tetragonal BeCd4Se5 in No. 82 by Boltzmann equation in r2SCAN+rVV10 -> wave-like tunneling fraction of the lattice thermal conductivity at 300 K from the Boltzmann transport equation with r2SCAN 2.60 %, r2SCAN Boltzmann-transport lattice thermal conductivity anisotropy (highest/lowest direction) at 300 K 1.24, lowest directional κL at 300 K (r2SCAN, phonon BTE) 3.33 W/m-K, mean fractional phonon linewidth at T = 300 K from r²SCAN Boltzmann transport calculations 1.44 %, orientation-averaged phonon thermal conductivity at 300 K from r²SCAN Boltzmann transport calculations 3.87 W/m-K
monoclinic ordered Sn0.1Ge0.5Si0.4 in No. 4 by Boltzmann equation in r2SCAN -> wave-like tunneling fraction of the lattice thermal conductivity at 300 K from the Boltzmann transport equation with r2SCAN 0.46 %, r2SCAN Boltzmann-transport lattice thermal conductivity anisotropy (highest/lowest direction) at 300 K 1.09, lowest directional κL at 300 K (r2SCAN, phonon BTE) 34.56 W/m-K, mean fractional phonon linewidth at T = 300 K from r²SCAN Boltzmann transport calculations 0.23 %, r²SCAN-calculated mean κph at 300 K 36.3 W/m-K
monoclinic SeTe2Zn3 in No. 9 by Boltzmann equation in r2SCAN+rVV10 -> wave-like tunneling fraction of the lattice thermal conductivity at 300 K from the Boltzmann transport equation with r2SCAN 1.55 %, r2SCAN Boltzmann-transport lattice thermal conductivity anisotropy (highest/lowest direction) at 300 K 1.14, lowest directional κL at 300 K (r2SCAN, phonon BTE) 10.03 W/m-K, mean fractional phonon linewidth at T = 300 K from r²SCAN Boltzmann transport calculations 0.94 %, orientation-averaged phonon thermal conductivity at 300 K from r²SCAN Boltzmann transport calculations 10.76 W/m-K
orthorhombic MgO5Zr2 in No. 63 by Boltzmann equation in r2SCAN -> wave-like tunneling fraction of the lattice thermal conductivity at 300 K from the Boltzmann transport equation with r2SCAN 4.73 %, r2SCAN Boltzmann-transport lattice thermal conductivity anisotropy (highest/lowest direction) at 300 K 1.29, lowest directional κL at 300 K (r2SCAN, phonon BTE) 8.06 W/m-K, mean fractional phonon linewidth at T = 300 K from r²SCAN Boltzmann transport calculations 2.58 %, r²SCAN-calculated mean κph at 300 K 9.5 W/m-K
Cd2SbAs in P21/c by Boltzmann equation in r2SCAN+rVV10 -> wave-like tunneling fraction of the lattice thermal conductivity at 300 K from the Boltzmann transport equation with r2SCAN 27.00 %, r2SCAN Boltzmann-transport lattice thermal conductivity anisotropy (highest/lowest direction) at 300 K 1.44, lowest directional κL at 300 K (r2SCAN, phonon BTE) 0.45 W/m-K, mean fractional phonon linewidth at T = 300 K from r²SCAN Boltzmann transport calculations 5.10 %, orientation-averaged phonon thermal conductivity at 300 K from r²SCAN Boltzmann transport calculations 0.57 W/m-K
Cs4CdGa12Sb6P4 in Cm by Boltzmann equation in r2SCAN -> wave-like tunneling fraction of the lattice thermal conductivity at 300 K from the Boltzmann transport equation with r2SCAN 3.79 %, r2SCAN Boltzmann-transport lattice thermal conductivity anisotropy (highest/lowest direction) at 300 K 1.11, lowest directional κL at 300 K (r2SCAN, phonon BTE) 3.26 W/m-K, mean fractional phonon linewidth at T = 300 K from r²SCAN Boltzmann transport calculations 1.19 %, orientation-averaged phonon thermal conductivity at 300 K from r²SCAN Boltzmann transport calculations 3.47 W/m-K
tetragonal AlBCu2Se4 in No. 82 by Boltzmann equation in r2SCAN -> wave-like tunneling fraction of the lattice thermal conductivity at 300 K from the Boltzmann transport equation with r2SCAN 2.58 %, r2SCAN Boltzmann-transport lattice thermal conductivity anisotropy (highest/lowest direction) at 300 K 1.10, lowest directional κL at 300 K (r2SCAN, phonon BTE) 4.87 W/m-K, mean fractional phonon linewidth at T = 300 K from r²SCAN Boltzmann transport calculations 1.96 %, r²SCAN-calculated mean κph at 300 K 5 W/m-K
orthorhombic AsGeIrPtS2 in No. 29 by Boltzmann equation in r2SCAN+rVV10 -> wave-like tunneling fraction of the lattice thermal conductivity at 300 K from the Boltzmann transport equation with r2SCAN 0.27 %, r2SCAN Boltzmann-transport lattice thermal conductivity anisotropy (highest/lowest direction) at 300 K 1.39, lowest directional κL at 300 K (r2SCAN, phonon BTE) 21.32 W/m-K, mean fractional phonon linewidth at T = 300 K from r²SCAN Boltzmann transport calculations 0.22 %, orientation-averaged phonon thermal conductivity at 300 K from r²SCAN Boltzmann transport calculations 26.18 W/m-K, r²SCAN+rVV10 κl,avg at T = 300 K and grain size d = 20 nm 3.75 W/m-K
tetragonal AuGeTe3Tl in No. 97 by Boltzmann equation in r2SCAN -> wave-like tunneling fraction of the lattice thermal conductivity at 300 K from the Boltzmann transport equation with r2SCAN 37.00 %, r2SCAN Boltzmann-transport lattice thermal conductivity anisotropy (highest/lowest direction) at 300 K 1.10, mean fractional phonon linewidth at T = 300 K from r²SCAN Boltzmann transport calculations 4.90 %, r²SCAN-calculated mean κph at 300 K 0.28 W/m-K
cubic ordered AlSb0.25As0.75 in No. 215 by Boltzmann equation in r2SCAN+rVV10 -> wave-like tunneling fraction of the lattice thermal conductivity at 300 K from the Boltzmann transport equation with r2SCAN 0.40 %, r2SCAN Boltzmann-transport lattice thermal conductivity anisotropy (highest/lowest direction) at 300 K 1.00, lowest directional κL at 300 K (r2SCAN, phonon BTE) 52.69 W/m-K, mean fractional phonon linewidth at T = 300 K from r²SCAN Boltzmann transport calculations 0.25 %, orientation-averaged phonon thermal conductivity at 300 K from r²SCAN Boltzmann transport calculations 52.69 W/m-K, r²SCAN+rVV10 κl,avg at T = 300 K and grain size d = 20 nm 6 W/m-K
rhombohedral Au3BiLa3Sb3 in No. 160 by Boltzmann equation in r2SCAN -> wave-like tunneling fraction of the lattice thermal conductivity at 300 K from the Boltzmann transport equation with r2SCAN 14.22 %, mean fractional phonon linewidth at T = 300 K from r²SCAN Boltzmann transport calculations 5.05 %
monoclinic GeK6NaO8V in No. 4 by Boltzmann equation in r2SCAN -> wave-like tunneling fraction of the lattice thermal conductivity at 300 K from the Boltzmann transport equation with r2SCAN 53.12 %, r2SCAN Boltzmann-transport lattice thermal conductivity anisotropy (highest/lowest direction) at 300 K 1.37, lowest directional κL at 300 K (r2SCAN, phonon BTE) 0.62 W/m-K, mean fractional phonon linewidth at T = 300 K from r²SCAN Boltzmann transport calculations 7.03 %, r²SCAN-calculated mean κph at 300 K 0.77 W/m-K
monoclinic HgSb3Zn2 in No. 14 by Boltzmann equation in r2SCAN -> wave-like tunneling fraction of the lattice thermal conductivity at 300 K from the Boltzmann transport equation with r2SCAN 26.28 %, r2SCAN Boltzmann-transport lattice thermal conductivity anisotropy (highest/lowest direction) at 300 K 1.22, lowest directional κL at 300 K (r2SCAN, phonon BTE) 0.47 W/m-K, mean fractional phonon linewidth at T = 300 K from r²SCAN Boltzmann transport calculations 5.21 %, orientation-averaged phonon thermal conductivity at 300 K from r²SCAN Boltzmann transport calculations 0.53 W/m-K
half-Heusler FeNbSb by Boltzmann equation in r2SCAN -> wave-like tunneling fraction of the lattice thermal conductivity at 300 K from the Boltzmann transport equation with r2SCAN 0.00 %, r2SCAN Boltzmann-transport lattice thermal conductivity anisotropy (highest/lowest direction) at 300 K 1.00, lowest directional κL at 300 K (r2SCAN, phonon BTE) 30.50 W/m-K, mean fractional phonon linewidth at T = 300 K from r²SCAN Boltzmann transport calculations 0.50 %, orientation-averaged phonon thermal conductivity at 300 K from r²SCAN Boltzmann transport calculations 30.50 W/m-K; vs measured: thermal conductivity = 14 W/(m K) (polycrystal, 295 K, laser flash)
rhombohedral ordered Ga0.5Al0.5Sb in No. 160 by Boltzmann equation in r2SCAN+rVV10 -> wave-like tunneling fraction of the lattice thermal conductivity at 300 K from the Boltzmann transport equation with r2SCAN 0.13 %, r2SCAN Boltzmann-transport lattice thermal conductivity anisotropy (highest/lowest direction) at 300 K 1.08, lowest directional κL at 300 K (r2SCAN, phonon BTE) 38.12 W/m-K, mean relative phonon linewidth at 300 K (dispersion-corrected r2SCAN) 0.4 %, orientation-averaged phonon thermal conductivity at 300 K from r²SCAN Boltzmann transport calculations 40.16 W/m-K
tetragonal AlCuO2 in No. 119 by Boltzmann equation in r2SCAN -> wave-like tunneling fraction of the lattice thermal conductivity at 300 K from the Boltzmann transport equation with r2SCAN 0.41 %, r2SCAN Boltzmann-transport lattice thermal conductivity anisotropy (highest/lowest direction) at 300 K 1.01, r2SCAN phonon thermal conductivity κph in the direction of poorest heat conduction at 300 K 27.8 W/m-K, mean fractional phonon linewidth at T = 300 K from r²SCAN Boltzmann transport calculations 1.83 %, orientation-averaged phonon thermal conductivity at 300 K from r²SCAN Boltzmann transport calculations 27.89 W/m-K; vs measured: AlCuO2 (delafossite, R-3m): thermal conductivity = 3.5 W/(m K) (298 K, bulk material)